Simulation summary

In the lab, Sr2GeSe4 (Ama2) shows a band gap of 2.0 eV (optical). Within HSE06, orthorhombic Sr2GeSe4 (Ama2, #40) is found to have a calculated Eg of 2.75 eV.

Within an optimally tuned hybrid (PBE-based, with a spin-orbit correction), trigonal Cu2CaS2 (P-3m1, #164) is found to have a calculated Eg,dir − Eg,fund (OT hybrid functional) of 0.00 eV.

A (10-12) slab of trigonal BaTlIO6 (P312, #149) was studied in r2SCAN (remark: may be polar), where its surface energy σ equals 0.83 J/m^2.

Within r2SCAN, orthorhombic Al2Ta (Pnma, #62) is found to have an elastic shear modulus of 95 GPa and a Young's modulus of 235 GPa.